First-principles data

- La3Re2O10 [C2/m], -2.25% biaxial strain in the (001) plane: SevenNet-l3i5 (machine-learned potential) cell volume per atom 14 Å³ per atom; vs experiment: unstrained La3Re2O10 (C2/m): volume 13.31 Å³/atom (diffraction)
- Pt2MnSe3 [P-3m1]: DFT-LDA average DOS within approximately ±0.4 eV of the Fermi level 0.353 states/eV per atom, spin polarisation in the vicinity of the Fermi level -40.02 %, maximum local spin moment 3.920 μ_B
- NbWS4 [Cm], -4.5% uniaxial strain along [010]: r2SCAN+D3(BJ) d_max from S to its first coordination shell 2.482 angstrom, average lateral strain 0.767 %
- trigonal Cd₃SSeTe [P3m1]: DFT (PBE) mass per unit volume 5.216 g cm⁻³, average nearest-neighbour interatomic distance 2.659 angstrom, lattice constant a 4.417 angstrom, lattice parameter c 10.85 angstrom, average Cd-site bond length (4 nearest neighbors) 2.712 angstrom
- Cr3Si-type PtV₃, ε_biax = +1.5% in the (110) plane: SevenNet-0 (machine-learned potential) cell volume per atom 14 Å³ per atom; vs experiment: unstrained PtV3 (Pm-3n): volume 13.95 Å³/atom (diffraction)
- orthorhombic GeSi₃O₈ [Cmmm], +1% (001) biaxial strain, out-of-plane dimension fixed: DFT-LDA calculated minimum direct energy gap 3.588 eV
- ZrBr3 [P63/mcm], +2.4% biaxial strain in the (11-20) plane, other dimensions held: r2SCAN+D3(BJ) (remark: doubtful) average DOS within approximately ±0.2 eV of the Fermi level 0.312 states/eV per atom
- Zn2SSe [P3m1], -1.5% biaxial strain in the (0001) plane: MS2 directionally averaged hole effective mass (harmonic mean) 0.360 m₀
- hexagonal Rh₅B₄ [P6₃/mmc], ε_biax = +2.4% in the (101̄0) plane: DFT (r2SCAN) cell volume per atom 11 Å³ per atom; vs experiment: unstrained Rh5B4 (P63/mmc): volume 10.72 Å³/atom (diffraction)
- Ga₂In₂SSe₃, nanosheet, +0.75% in-plane biaxial strain: GLLB-SC CBM effective mass 0.23 m₀
- orthorhombic Al₄PSb₂As [Pmm2], at 8 gigapascals: PET-MAD-S 1.6 (machine-learned potential) (remark: without LO-TO splitting) top zone-centre optical mode 447 cm^-1
- tetragonal FeNiSe₂ [P4̄m2]: rev-vdW-DF2 (remark: not the ground state) cell volume per atom 18 Å³ per atom